C14 Laves phase ZrRu2 by DFT (PBEsol) => volume 16 Å³/atom [expt.: volume = 16.23 Å³/atom (diffraction)]
monoclinic In3Al2P3As2 [Cm] by PET-MAD-S 1.6 (machine-learned potential) => volume 24 Å³/atom
monoclinic Ta3Hf2MnSb2 [Pm] by DFT (PBE) => volume 19 Å³/atom
tetragonal Ni8Ag2Cu2SnSb3 [I4/mmm] by DFT (PBEsol) => volume 14 Å³/atom